Calculated properties

Formula; Space group; System; Functional; Remark; Result; measured
WC-type CV; -; +2% biaxial strain in the (0001) plane; DFT (PBEsol); -; volume 9 Å³ per atom; unstrained CV (Fm-3m): volume 9.14 Å³/atom (diffraction)
zinc-blende TiC; F-43m; -; DFT (PBEsol); -; bulk modulus 173 GPa; TiC (cubic, Fm-3m): bulk modulus 242 GPa (polycrystal, 293 K)
tetragonal ordered TiGa₀.₅Al₀.₅; P4/mmm, tetragonal; +0.75% biaxial strain in the (001) plane; MACE-MPA-0 (machine-learned potential); -; volume 16 Å³ per atom; -
SnGe2SiO8; Pmmm; -; SevenNet-l3i5 (machine-learned potential); -; volume 10 Å³ per atom; -
cubic AlLa₃; Pm3̄m, cubic; -; DFT (PBE); without LO-TO splitting; highest zone-center phonon frequency 142 cm⁻¹; -
hexagonal NaNbSe₂; P6₃/mmc, hexagonal; -; AM05; -; calculated band gap 0.5 eV; -
hexagonal H₂ThV₂; P6/mmm, hexagonal; -; r²SCAN+rVV10; -; density of states within about 0.2 eV of the Fermi level 0.848 states/eV per atom; -
trigonal Cd₄Mg₂Se₃Te₃; P3m1, trigonal; -; PET-OMAD-S (machine-learned potential); -; "shear modulus (Hill average) 12.95 GPa; Young's modulus (Hill average) 35.26 GPa; elastic constant C11 60.32 GPa; elastic constant C12 35.93 GPa; elastic constant C13 30.26 GPa; elastic constant C33 68.88 GPa"; -
Ta2PdS6; C2/m; +1.5% uniaxial strain along [010]; PBE+D3(BJ); -; "longest distance from Ta to its first shell of neighbours 2.592 Å; mean transverse strain -0.290 %"; -
trigonal Mo₃N₆TaW₂; P3m1, trigonal; +0.75% biaxial strain in the (11-20) plane; DFT (PBEsol); -; calculated band gap 0.0 eV; -
ScNiBi; F-43m; on the lattice of ScNiSb; DFT-LDA; -; "largest spin moment on one atom 0.000 μB; Poisson's ratio (Hill average) 0.288; longitudinal speed of sound in a polycrystal 5.138 km/s; transverse speed of sound in a polycrystal 2.802 km/s; elastic Debye temperature 356.5 K"; -
monoclinic ordered Mg₀.₂Zn₀.₈O; C2/m, monoclinic; -1.5% biaxial strain in the (001) plane; DFT (PBEsol); -; mean electron effective mass 0.22 electron masses; -